Calculated properties

According to SevenNet-l3i5 (machine-learned potential), Pb2ZrNbO6 (space group R3m) has a formation energy per atom of -2.2 eV/atom.

At the DFT (LDA) level, Bi1 Sb1 Se3 (space group C2/m) (remark: doubtful: it includes the strain energy of another functional's geometry) shows a formation energy per atom of -0.2 eV/atom.

According to DFT (r2SCAN), Hf2 O6 Ti1 (space group P-3m1) (remark: doubtful: it includes the strain energy of another functional's geometry) has a formation energy per atom of -3.6 eV/atom.

According to PBE+D3(BJ), AuInCl4 (space group R-3m) has a formation energy per atom of -0.5 eV/atom.

At the PBE+U level, Mg1 Mn4 O12 V3 (space group R-3) shows a formation energy per atom of -2.2 eV/atom.

At the PBE+U level, Cs1 La1 Mn1 O4 (space group P4/nmm) shows a formation energy per atom of -2.5 eV/atom.

According to DFT (PBEsol), Mn3 Sb4 W1 (space group P2/m) has a formation energy per atom of 0.2 eV/atom.

At the DFT (r2SCAN) level, FePtAuNi (space group Pmmm) (remark: not the ground state; doubtful: it includes the strain energy of another functional's geometry) shows a formation energy per atom of -0.1 eV/atom.

According to PBE+D4, Cd3 Mg1 O6 Zn2 (space group P3m1) (P3m1-type order, 0% pairs of dissimilar atoms) (remark: doubtful: it includes the strain energy of another functional's geometry) has a formation energy per atom of -1.4 eV/atom.

According to SevenNet-0 (machine-learned potential), Cd1 S2 Zn1 (space group Pm) has a formation energy per atom of -0.7 eV/atom.

According to DFT (PBE), C5 Ta3 W3 (space group Cm) (remark: doubtful: it includes the strain energy of another functional's geometry) has a formation energy per atom of -0.3 eV/atom.

According to DFT (PBE), Ag1 Cu1 O6 Ta2 (space group R32) (remark: doubtful: it includes the strain energy of another functional's geometry) has a formation energy per atom of -1.9 eV/atom.

In experiments on HGaO2 (Pnma), the formation enthalpy is -705.1 kJ/mol (powder, from solubility measurements and heat-capacity entropy). At the r2SCAN+rVV10 level, HGaO2 (space group Pnnm) (remark: doubtful: it includes the strain energy of another functional's geometry) shows a formation energy per atom of -1.8 eV/atom.

Measurements on CrO2 (P42/mnm) find a formation enthalpy of -582.8 kJ/mol (298 K). At the DFT (PBEsol) level, fluorite-type chromium dioxide shows a formation energy per atom of -1.7 eV/atom.

At the DFT (LDA) level, Nb1 S6 Sb1 Sr1 (space group P312) shows a formation energy per atom of -0.9 eV/atom.

At the DFT (PBE) level, ScMn6GaSn5 (space group P-6m2) shows a formation energy per atom of -0.1 eV/atom.

At the TPSS level, SrFe2HfO6 (space group P4/mmm) (remark: doubtful: it includes the strain energy of another functional's geometry) shows a formation energy per atom of -2.0 eV/atom.

At the WC level, Pb1 Pd2 Sc2 (space group P4/mbm) shows a formation energy per atom of -0.8 eV/atom.

According to PET-MAD-S 1.6 (machine-learned potential), B12PbSn (space group P4/mmm) has a formation energy per atom of 0.1 eV/atom.

According to AM05, Mg5ZnSe6 (space group C2/m) (remark: doubtful: it includes the strain energy of another functional's geometry) has a formation energy per atom of -1.1 eV/atom.

According to SCAN, Ga3 Ni2 (space group P-3m1) has a formation energy per atom of -0.5 eV/atom.

At the DFT (PBE) level, As1 Ga2 In4 P5 (space group Pm) shows a formation energy per atom of -0.3 eV/atom.

According to DFT (PBEsol), Ta3NbS8 (space group Pmm2) (remark: doubtful: it includes the strain energy of another functional's geometry) has a formation energy per atom of -1.1 eV/atom.

At the rev-vdW-DF2 level, Mo1 S1 Se3 Ta1 (space group P3m1) shows a formation energy per atom of -0.8 eV/atom.

According to DFT (r2SCAN), HfTiWSi6 (space group P2) has a formation energy per atom of -0.4 eV/atom.

According to DFT (LDA), Al4 Ga3 N8 Y1 (space group Cm) (remark: doubtful: it includes the strain energy of another functional's geometry) has a formation energy per atom of -1.3 eV/atom.

At the DFT (PBE) level, Ba2 Bi1 O6 Ta1 (space group P4/mmm) shows a formation energy per atom of -2.4 eV/atom.

According to MACE-MPA-0 (machine-learned potential), O6 S2 Sn1 (space group Pa-3) has a formation energy per atom of -1.4 eV/atom.

Experimentally, TiO2 (phase not stated) has a formation enthalpy of -912 kJ/mol (rhombic form). At the vdW-DF-cx level, baddeleyite-type titania (space group P21/c) shows a formation energy per atom of -3.3 eV/atom.

At the DFT (r2SCAN) level, WTaSi2 (space group Pmc21) shows a formation energy per atom of -0.2 eV/atom.

According to DFT (r2SCAN), Hf2TiMoN4 (space group P4mm) (remark: doubtful: it includes the strain energy of another functional's geometry) has a formation energy per atom of -1.5 eV/atom.

At the DFT (LDA) level, Pb2TiRuO6 (space group Fm-3m) (remark: doubtful: it includes the strain energy of another functional's geometry) shows a formation energy per atom of -2.0 eV/atom.